Formula & Symmetry & Functional & V/N [Å³ per atom] & observed \\
\hline
Ta$_{3}$Sb & #223 & DFT-r2SCAN & 18 & volume 18.24 Å³/atom (diffraction) \\
Zn3OF4 & Cc & DFT-r2SCAN & 12 & - \\